Benchmark for Pu5Si3 (I4/mcm)

Formation energy: calculated: DFT (r2SCAN) -0.593 eV/atom | expt.: -416 kJ/mol, or -0.5389 eV/atom (formation enthalpy, polycrystal, 298 K, exchange reactions)
Lattice constant a: calculated: DFT-PBEsol 11.33 Å | expt.: 11.403 Å (tetragonal)
Density: calculated: DFT-PBEsol 12.85 g/cm³; DFT (r2SCAN) 11.6 g/cm³ | expt.: 11.98 g/cm³ (tetragonal)
Volume: calculated: DFT (r2SCAN) 23.32 Å³/atom; DFT-PBEsol 21.08 Å³/atom | expt.: 22.16 Å³/atom (diffraction)